DFT results

| compound | space group | system | theory | remark | result | observed |
|---|---|---|---|---|---|---|
| Hf5Pd | P4/mmm, No. 123 | - | PBEsol | - | lowest optical phonon frequency at Γ (imaginary shown as negative) 53.73 cm-1 | - |
| Ta2Zr5 | I4/mmm | - | rev-vdW-DF2 | doubtful: it includes the strain energy of another functional's geometry | E_form 0.06 eV/atom | - |
| CsLuGaF7 | Amm2, No. 38 | - | SevenNet-0 (machine-learned potential) | - | atomic volume 15.4 A^3/atom | - |
| MgLiCuSnS4 | I-4 | +3% biaxial strain in the (001) plane | SevenNet-l3i5 (machine-learned potential) | - | lowest optical phonon frequency at Γ (imaginary shown as negative) 78.19 cm-1 | - |
| B3 calcium monotelluride | - | - | TPSS | - | atomic volume 45.1 A^3/atom | CaTe (Fm-3m): volume = 31.93 Å³/atom (diffraction) |
| TaNb2V2 | Cm, No. 8 | - | r2SCAN | - | atomic volume 16.2 A^3/atom | - |
| CaGa2SiN4 | I-42m, No. 121 | - | HISS+SOC | - | calculated band gap Eg 3.93 eV | - |
| InAlPAs | P3m1, No. 156 | under uniaxial strain of -3% in the [1-100] direction | r2SCAN | - | E_strain 7.182 meV/atom; tension-positive uniaxial stress -3.114 GPa | - |
| Li2CaMgCl6 | R3, No. 146 | - | EV93 | - | hole effective mass (harmonic mean over directions) 1.471 mₑ | - |
| CdZnSi2Sb2P2 | C2, No. 5 | - | HSE06 | - | ρ 4.619 g/cm^3; avg. NN distance rNN 2.418 Å; lattice parameter along the a axis 8.262 Å; lattice constant b 11.29 Å; unit-cell edge length c 5.780 Å; cell angle beta (conventional cell) 134.0 degrees | - |
| ordered LaP0.5Sb0.5 | R-3m, No. 166 | - | LDA | - | calculated band gap Eg 0.00 eV | - |
| ZrAu4 | I4/m, No. 87 | - | PET-OMat-S (machine-learned potential) | - | E_form -0.45 eV/atom | - |